Q: What does PBEsol give for LiLa3 [Pm-3m]?
A: The formation energy is 0.15 eV per atom.

Q: What does r²SCAN give for B2 YAu [Pm-3m]?
A: The formation energy is -0.94 eV per atom.

Q: What does r2SCAN+SOC give for β-brass (CuZn) [Pm-3m]?
A: The formation energy is -0.10 eV per atom.
In experiments on it, the formation enthalpy is -0.124 eV/atom.

Task: estimate the optB88-vdW result for antiperovskite Ti3AlC.
Answer: formation energy -0.65 eV per atom

Q: What does r²SCAN give for cubic ordered Al0.75In0.25 [Pm-3m] (remark: doubtful: it includes the strain energy of another functional's geometry)?
A: The formation energy is 0.17 eV per atom.

Task: estimate the WC result for rutile PbO2.
Answer: formation energy -0.80 eV per atom
When it is measured, the formation enthalpy is -276.65 kJ/mol (298 K).

Q: What does PET-OMAD-S (machine-learned potential) give for trigonal AlBP2 [P3m1]?
A: The formation energy is -0.21 eV per atom.

Task: estimate the PBEsol result for half-Heusler TiNiSn [F-43m].
Answer: formation energy -0.59 eV per atom

Q: What does r²SCAN give for hexagonal RuAl [P-6m2]?
A: The formation energy is -0.51 eV per atom.
When RuAl (Pm-3m) is measured, the formation enthalpy is -0.5649 eV/atom (calorimetry).

Q: What does PET-OMat-S (machine-learned potential) give for ScY2GaN4 [R-3m]?
A: The formation energy is -1.33 eV per atom.

Q: What does PBE give for TaNb3P4 [C2]?
A: The formation energy is -1.03 eV per atom.

Q: What does PET-MAD-S 1.6 (machine-learned potential) give for Ti2PtAl [P3m1]?
A: The formation energy is -0.46 eV per atom.